La-Pb compound La₃Pb₄ in #71 by DFT-r2SCAN => volume 34.2 Å³ per atom
TiPdGe in P-62m, +2.4% uniaxial strain along [0001] by HSE12s => volume 15.5 Å³ per atom; vs measured: unstrained TiPdGe (P-62m): volume = 15.52 Å³/atom (293 K, diffraction)
Cu-Au-Ag-Zn compound Cu₃AuAg₂Zn₈ in #6, at 2.5 GPa by DFT-PBEsol (remark: doubtful: the cell's symmetry or starting geometry may have kept it from a lower structure) => volume 13.9 Å³ per atom
Mn-Ga-Al-In compound Mn₂Ga₂AlIn in #25, Pmm2 site ordering, fraction of unlike pairs = 100% by PET-OMat-S (machine-learned potential) => volume 17.3 Å³ per atom